First-principles data

compound, symmetry, system, method, remark, result, experiment
Pb3Se2Te, P-3m1, -, TM, -, volume 30.4 Å³/atom, -
RuGe, R-3m, -, r2SCAN meta-GGA, -, "resistivity times mean free path, ρλ (in the basal plane) 6.471 10⁻¹⁶ Ω m²; resistivity times mean free path, ρλ (along c) 7.745 10⁻¹⁶ Ω m²", -
MgSb2O6, C2/m, -, HISS+SOC, -, volume 12.1 Å³/atom, MgSb2O6 (P42/mnm): volume 10.97 Å³/atom (diffraction)
CdPbCaO2Cl2, Cm, -, MS-B86bl, doubtful, hole mass (harmonic mean over directions) 1.170 m_e, -
Al2Ga3BAs6, P3m1, biaxially strained by +1.6% in the (0001) plane, MS2, -, "energy relative to the unstrained cell 5.735 meV/atom; mean in-plane stress, positive in tension 2.658 GPa", -
ZnIr2Ge, P4/mmm, -, r2SCAN meta-GGA, -, resistivity from phonons at 300 K (in the basal plane) 12.26 μΩ cm; resistivity from phonons at 300 K (along c) 15.05 μΩ cm; electron-phonon coupling constant λ 0.231; electrons' mean free path at 300 K 17.78 nm, -
In4P2NSb, P3m1, -, PET-OMat-S (machine-learned potential), -, shear modulus (Hill average) 21.26 GPa; Young's modulus (Hill average) 56.36 GPa; elastic constant C11 77.06 GPa; elastic constant C12 38.90 GPa; elastic constant C13 36.98 GPa; elastic constant C33 108.9 GPa, -
ordered Ga0.75Al0.25As0.75Sb0.25, R3m, shear strain of +1.2% between the [0001] and [1-100] directions, r2SCANh, -, calculated smallest direct gap 0.786 eV, -
ordered ZrMoAl0.75Ga0.25, Amm2, -, HSE12+SOC, -, volume 17.9 Å³/atom, -
V2S3, R-3c, under 4 GPa, GAM, -, volume 15.3 Å³/atom, -
P2O2Se, I4/mmm, -, HSE06 hybrid DFT, -, lowest optical phonon at the zone centre (negative if imaginary) -472.2 cm⁻¹, -
Sc2CF2, P-3m1, -, rVV10, doubtful, hole mass (harmonic mean over directions) 1.079 m_e, -